Calculated properties

With r2SCAN, we obtain for tetragonal HfZrAg (space group No. 129) a mass density of 10.05 g/cm³, a mean nearest-neighbour distance of 2.941 Å, a unit-cell edge length a of 3.367 Å, a cell length c of 11.00 Å and a mean distance between the zirconium site and the 14 closest atoms of 3.336 Å.
Calculations on cubic RhCuAl2 (space group No. 225) with HSE06 yield a calculated electronic band gap of 0.0 eV.
With PBEsol, we obtain for orthorhombic Rb2VCl3F (space group No. 71) (uniaxial [001] strain of +2.4%, laterally clamped) (remark: not the ground state; without LO-TO splitting) an ω_max(Γ) of 337 cm-1.
Calculations on RuTaCN (space group Amm2) with HISS yield a density of states within about 0.2 eV of the Fermi energy of 0.331 states/eV per atom.
With PET-MAD-S 1.6 (machine-learned potential), we obtain for Cu2CdGeS2Se2 (space group Fmm2) a cell volume per atom of 21 Å³ per atom.
With r2SCAN, we obtain for monoclinic Sb2SO6 (space group No. 15) (-1.5% biaxial strain parallel to (010)) a lowest optical phonon frequency at Γ (imaginary shown as negative) of 48.76 cm-1, an average ε_∞ of 3.955 and a zero-frequency electronic refractive index (directional average) of 1.989.
With PBEsol, we obtain for tetragonal MgAl2GeN4 (space group No. 121) (+3% biaxial strain parallel to (100)) an energy relative to the unstrained structure of 14.12 meV per atom and an average in-plane stress (tensile positive) of 6.547 GPa.
With r2SCAN, we obtain for cubic YAuAgAl (space group No. 216) a density of states within about 0.2 eV of the Fermi energy of 0.356 states/eV per atom, a mean Fermi velocity ⟨v_F⟩ of 7.239 10⁵ m/s, a directionally averaged bare plasma frequency of 5.143 eV and a ρ × λ (directional average) of 14.57 10⁻¹⁶ Ω m².
Calculations on AuYTe2 (space group R3m) with HSE06+D3(BJ) (remark: without LO-TO splitting) yield an ω_max(Γ) of 231 cm-1.
With Hartree-Fock, we obtain for trigonal ordered LuIn1.5Ga1.5N4 (space group No. 156) a cell volume per atom of 15 Å³ per atom.
Calculations on tetragonal CoNiAg4 (space group No. 123) with BLYP yield a magnetic moment of 0.3 Bohr magnetons per atom.
Calculations on delafossite PdCoO2 (space group R-3m) (-0.8% biaxial strain in the (10-10) plane) with r2SCAN yield a lowest optical phonon frequency at Γ (imaginary shown as negative) of 163.3 cm-1.
With PBEsol, we obtain for monoclinic SrAs2 (space group No. 11) (remark: without LO-TO splitting) an ω_max(Γ) of 231 cm-1.
Calculations on SnSi2 (space group I-4m2) (-2% biaxial strain in the (001) plane) with r2SCAN yield a cell volume per atom of 24 Å³ per atom.
Calculations on tetragonal Cu2CoI4 (space group No. 121) with PBEsol yield an electron effective mass m* of 1.67 mₑ.
Calculations on Ga3AlN4 (space group Amm2) (+1.5% uniaxial strain along [001]) with HSE06 yield a calculated direct band gap of 3.448 eV. When Ga3AlN4 (alloy, P63mc) is measured, the band gap is 3.95 eV (film, 106 nm, 300 K, spectroscopic ellipsometry).